| Compound | Space group | Case | Theory | Remark | Result | lab value |
|---|---|---|---|---|---|---|
| HfZr₃Al₄N₈ | P-3m1 | - | DFT-PBEsol | doubtful: it includes the strain energy of another functional's geometry | ΔH_mix relative to ZrAlN₂ (P-3m1) and HfAlN₂ (P-3m1) -1.158 meV/atom | - |
| Sn₄TeS₃Se₄ | P3m1 | sheet, 1 layer | HSE06@PBE | - | calculated Eg 1.34 eV | - |
| MnGa₂S₄ | R3m | - | PBE+D3(BJ) | - | calculated Eg 0.00 eV | MnGa2S4 (I-4): band gap = 3.47 eV (single crystal, in the basal plane, spectroscopic ellipsometry) |
| YSc₃B₈ | P6/mmm | - | DFT-PBEsol | - | formation energy from the elements -0.81 eV per atom | - |
| TaPbS₂ | P6₃/mmc | Sb substituting for Pb, 1 in 8 | DFT (r2SCAN) | - | electronic DOS in a window of about ±0.4 eV centered on the Fermi energy 0.284 states/eV per atom | - |
| ordered Ge₀.₅Si₀.₅O₂(110) | C222₁ | 10.0 Å film | MACE-MPA-0 (machine-learned potential) | - | E_surf 1.06 J/m² | - |
| Ru₄Cu₃Al₃ | C2/m | - | PET-OMat-S (machine-learned potential) | - | cell volume per atom 13.2 A^3/atom | - |
| PbSiGe₂ | R3m | Ga substituting for Si, 1 in 7 | DFT-PBEsol | - | unit-cell parameter a 4.156 Å; c-axis length 20.90 Å; mean distance between the dopant and its 4 nearest neighbours 2.507 Å; ΔV/V (per-atom volumes) 0.075 % | - |
| PtAgCu₂ | Pmm2 | - | DFT (r2SCAN) | - | electronic DOS in a window of about ±0.4 eV centered on the Fermi energy 0.366 states/eV per atom | - |
| Sc₂O₃ | R-3c | - | rigid-ion Morse (force field) | - | cell volume per atom 11.7 A^3/atom | Sc2O3 (Ia-3): volume = 11.80 Å³/atom (diffraction) |
| NaTl | - | (110) film, about 8 Å thick, with Cd for the outermost Na | DFT (LDA) | - | electronic DOS in a window of about ±0.2 eV centered on the Fermi energy 0.684 states/eV per atom | - |
| ordered Sn₀.₅Ge₀.₅ | P3m1 | Pb substituting for Ge (site 1 of 3), 1 in 12 | LDA+SOC | - | electronic DOS in a window of about ±0.4 eV centered on the Fermi energy 0.166 states/eV per atom | - |
| Ta₂O₅(010) | Pmmn | 6.5 Å film | DFT-PBEsol | - | average nearest-neighbour interatomic distance 1.927 Å; film thickness measured between the outermost atomic centers 4.527 Å; shortest interatomic distance d_min 1.878 Å | - |
| In5N2P3 | Imm2 | - | DFT-PBEsol | - | bulk elastic modulus 82 GPa | - |
| rock-salt PbTe | - | - | DFT-PBEsol | - | calculated Eg 0.64 eV | band gap = 0.31 eV (cubic, 298 K) |
| HPbOBr | Pnma | neutral Pb on the Br site, 32-atom cell | TPSS | - | calculated largest gap near EF 1.394 eV; calculated gap between the highest occupied and lowest unoccupied levels 0.094 eV | - |
| AlIn₂Se₂S | - | sheet | DFT (r2SCAN) | - | enthalpy of mixing from the two-dimensional end members In₃Se₂S and Al₃Se₂S of the same structure type -5.202 meV/atom | - |
| ordered Ge₀.₄Si₀.₆ | C2/m | Sb substituting for Ge (next to 3 Ge and 1 Si), 1 in 12 | BLYP | doubtful: it includes the strain energy of another functional's geometry | energy of substitution 1.20 eV | - |
| ordered In₀.₅Ga₀.₅N(11-20) | P3m1 | 10.1 Å film | PBE+D4 | doubtful: it includes the strain energy of another functional's geometry | E_surf 1.58 J/m² | - |
| rock-salt NbC | Fm-3m | neutral missing C atom, 54-atom cell, Nb-rich | optB88-vdW | doubtful: it includes the strain energy of another functional's geometry | formation energy -1.02 eV | - |
| Ti₂PtZn(110) | P4mm | 6.8 Å film | DFT-PBE | - | work function 4.41 eV | - |
| ordered In₀.₂₅Ga₀.₇₅Se | P2₁/m | sheet, 2 layers | r2SCAN+D4 | - | cleavage energy 0.23 J/m² | - |
| ordered W₀.₅Mo₁.₅N(010) | Imm2 | 4.2 Å film | DFT-PBE | - | average nearest-neighbour interatomic distance 2.102 Å; film thickness measured between the outermost atomic centers 2.532 Å; shortest interatomic distance d_min 2.088 Å | - |
| In₂GaP₂As(010) | Imm2 | 18.4 Å film | DFT-PBEsol | - | E_vac − E_CBM 4.20 eV | - |